Crystal; Space group; Case; expt.; Method; Remark; Cell volume per atom [Å³/atom]
GeSn4S7Se3; P3m1; -; -; rev-vdW-DF2; -; 23
La3Cr2N6; I4/mmm; FM ordering; -; r2SCAN; -; 14
zinc-blende ZnS; F-43m; -; volume 19.84 Å³/atom (diffraction); HISS; -; 20
Hf2O3; C2/m; +1.5% uniaxial strain along [010]; -; PBEsol; -; 13
Ni3Pt5Si4; I-42m; I-42m ordering, 58% unlike pairs; -; PET-OMat-S (machine-learned potential); -; 15
LiNi2; Fd-3m; -; -; PBEsol; -; 12
UReB3; P63/mmc; (0001) plane strained biaxially by +2.4%; unstrained UReB3 (P63/mmc): volume 11.40 Å³/atom (diffraction); SevenNet-l3i5 (machine-learned potential); -; 12
Sc2FeAl4Ge2; I4/mmm; -; -; r2SCAN; -; 17
MnPd5; Amm2; +1.5% [100] uniaxial strain; -; PBEsol; -; 15
K4WO5; I4; (110) plane strained biaxially by -1%; -; PBEsol; -; 17
Cu2HPO4; P1; -; -; PBEsol; -; 12
TiTa4Fe5; P4/mmm; (001) plane strained biaxially by -2.4%; -; PBEsol; -; 13
Fe7Ni; Fm-3m; -; -; HSE06; not the ground state; 13
C6H9N3S2; P21; -; -; rVV10; -; 12
VTaSiC3; P3m1; -0.5% uniaxial strain along [1-100]; -; r2SCAN; -; 12
LiCr2IO6; R3; -; -; PBEsol; -; 11
BaFeS2O8; P-3m1; +1.5% [0001] uniaxial strain; -; PBEsol; -; 14
V4Re; I4/m; -; -; PET-OMat-S (machine-learned potential); -; 14
ZrV2C; Cmcm; -; -; PBEsol; -; 13
ZrGeO4; Cmmm; -; ZrGeO4 (I41/a): volume 10.41 Å³/atom (diffraction); LDA; -; 11
ScV2; P6/mmm; (0001) plane strained biaxially by +2%; -; rSCAN; -; 17
Zr4TiAl3; Fmmm; -; -; r2SCAN; -; 20
Sr2PtCoSi2; P-4m2; (001) plane strained biaxially by -1.6%; -; OFR2; -; 23
FeRh4CuGa2; P4/mmm; -; -; PET-OMat-S (machine-learned potential); -; 14
Pb2CuWO6; Fm-3m; -; -; CHGNet 0.3.0 (machine-learned potential); -; 13
hexagonal TaSi2; -; -1% [11-20] uniaxial strain; unstrained TaSi2 (P6422): volume 14.47 Å³/atom (diffraction); PBEsol; -; 14
C6H8B2O4; P-1; -; volume 9.30 Å³/atom (293 K, diffraction); HSE06+D3; -; 9
Ta4Pd3Au; Pm; -; -; MACE-MPA-0 (machine-learned potential); -; 17
double perovskite Ba2CdWO6; Fm-3m; -; -; r2SCAN; -; 15
Hf2ZrO; Cc; +1% biaxial strain in the (001) plane; -; MACE-MPA-0 (machine-learned potential); -; 18
Zn2SnSiAs4; Ama2; -; -; SevenNet-0 (machine-learned potential); -; 24
W3VSe8; P-6m2; -; -; rev-vdW-DF2; -; 21